Simulation summary

Ba2PtO2F2 (I4/mmm), -2.4% biaxial strain in the (110) plane by MACE-MPA-0 (machine-learned potential) -> energy relative to the unstrained structure 7.331 meV per atom, avg. in-plane stress (+ = tension) -2.794 GPa
Ge2 Ni2 Pd1 W1 (P4mm) by r2SCAN -> unit-cell parameter a 3.614 Å, c 6.228 Å, ρ_calc 11.29 g/cm^3, ⟨dNN⟩ 2.421 Å
Ag2 Ga1 Ge1 In1 O6 (C2) by mBEEF (remark: doubtful: it includes the strain energy of another functional's geometry) -> formation energy -1.42 eV atom⁻¹
Br4 C4 S3 (P-1), external pressure of 3 GPa by rVV10 -> electron effective mass m* 1.29 m0
Ca1 Ga8 Y3 (R3m) by r2SCAN -> formation energy -0.59 eV atom⁻¹
Fe6GaTl (P4/mmm) by PET-OMat-S (machine-learned potential) -> lowest ω_opt(Γ) (< 0 if imaginary) 93.52 cm-1
orthorhombic molybdenum hexafluoride, uniaxial [001] strain of +0.75% by r²SCAN+D3(BJ) -> ⟨dNN⟩ 1.836 Å, min. Mo–1NN distance 1.834 Å, longest Mo–neighbour distance in the first coordination sphere 1.839 Å
P2 Ra1 Zn2 (P-3m1) by r²SCAN+rVV10 -> theoretical direct gap Eg,dir 1.021 eV
Mn1 Ni6 Rh1 (Fmmm) by r2SCAN -> net spin moment 1.10 μB per atom
Cu1 Pd1 Sc2 (Fm-3m) by HSE06 -> formation energy -0.67 eV atom⁻¹
Fe6 Mn1 (C2/m) by HSE06 (remark: not the ground state; doubtful: it relaxed to a cell whose proportions differ from the given one's by over 8%) -> average DOS within approximately ±0.2 eV of the Fermi level 0.390 states/eV per atom, spin polarisation near the Fermi level -45.84 %, maximum spin magnetic moment on a single atom 3.972 Bohr magnetons
CaCd2P2 (P-3m1), +1% biaxial strain in the (0001) plane by PET-MAD-S 1.6 (machine-learned potential) -> energy relative to the unstrained structure 1.839 meV per atom, avg. in-plane stress (+ = tension) 1.289 GPa
Al1 Ge1 P1 (P3m1) by r2SCAN -> V/N 21.3 Å³ per atom
SnGeTe3 (P-31m) by r²SCAN+rVV10 -> average DOS within approximately ±0.2 eV of the Fermi level 0.369 states/eV per atom
Hf1 N5 Zr5 (C2/m) by LDA -> average DOS within approximately ±0.4 eV of the Fermi level 0.384 states/eV per atom
Cd1 Pb2 Se1 Sn3 Te5 (Cm) by PET-MAD-S 1.6 (machine-learned potential) (remark: without LO-TO splitting) -> highest phonon wavenumber at q = 0 (without LO–TO splitting) 136 cm-1
Cr1 Ga2 Ir2 Ni1 Ti2 (P-4m2) by LDA -> theoretical bandgap energy 0.00 eV
HfTi3Si4 (Pmmm) by r2SCAN -> unit-cell parameter a 3.696 Å, cell length b 4.302 Å, c 7.641 Å, ρ_calc 5.939 g/cm^3, ⟨dNN⟩ 2.640 Å
ordered YTe0.5S0.5 (R3m) by SCAN (remark: doubtful: it includes the strain energy of another functional's geometry) -> relative energy vs. the P63/mmc polymorph 12.51 meV per atom
Cl1 Cu3 I2 (Imm2) by r2SCAN -> compression modulus 46 GPa
TiMoCo3Pt3 (P-4m2) by PBEsol -> ρ_calc 14.20 g/cm^3, ⟨dNN⟩ 2.615 Å, unit-cell parameter a 3.737 Å, c 7.585 Å, mean distance between the platinum site and the 12 closest atoms 2.660 Å
CoAu2Ni3Si6 (P4mm) by r2SCAN -> formation energy -0.08 eV atom⁻¹
O3 Pd1 Sr2 (Immm) by MACE-MPA-0 (machine-learned potential) -> formation energy -2.18 eV atom⁻¹
Cu1 V7 (I4/mmm) by PBEsol -> C33 272.2 GPa, C44 41.57 GPa, Poisson's ratio νH in the Hill approximation 0.374, longitudinal acoustic velocity (polycrystalline average) 6.238 km/s, isotropic aggregate VS 2.794 km/s, elastic Debye temperature θD 401.5 K
Co1 Ir5 Ni2 (I4/mmm) by SOGGA -> average DOS within approximately ±0.2 eV of the Fermi level 1.598 states/eV per atom, spin polarisation near the Fermi level -3.90 %, maximum spin magnetic moment on a single atom 1.173 Bohr magnetons
C2H3P (Cmc21), at 1.5 GPa by vdW-DF3-opt2 (remark: without LO-TO splitting) -> highest phonon wavenumber at q = 0 (without LO–TO splitting) 2927 cm-1
CaC4O4 (I41/amd), +1.6% uniaxial strain along [100], other dimensions held by LAK -> electron effective mass m* 2.07 m0
2H-CuGaO2 (P63/mmc), +1% uniaxial strain along [0001] by PBEsol+D3(BJ) -> theoretical direct gap Eg,dir 1.594 eV [lab value: unstrained CuGaO2 (Pna21): band gap 1.47 eV (powder, diffuse reflectance absorption edge)]
Os1 Sn2 (Fmmm), in the unit cell of FeSn2 by r2SCAN -> average DOS within approximately ±0.4 eV of the Fermi level 0.662 states/eV per atom
Cd3 Mg2 O6 Zn1 (P2/m) by r2SCAN -> min. O–1NN distance 1.917 Å, longest O–neighbour distance in the first coordination sphere 2.549 Å
CdO (Pm-3m), at 3 GPa by r²SCAN+D3(BJ) -> average DOS within approximately ±0.2 eV of the Fermi level 0.238 states/eV per atom, mean Fermi velocity ⟨vF⟩ 1.530 10⁵ m/s
CH3F (P2_1/c), external pressure of 2 GPa by HSE06+D3(BJ) (remark: doubtful: the cells may differ in a second way, such as a distortion that only some of them made, so their differences needn't come from the stated change) -> V/N 7.9 Å³ per atom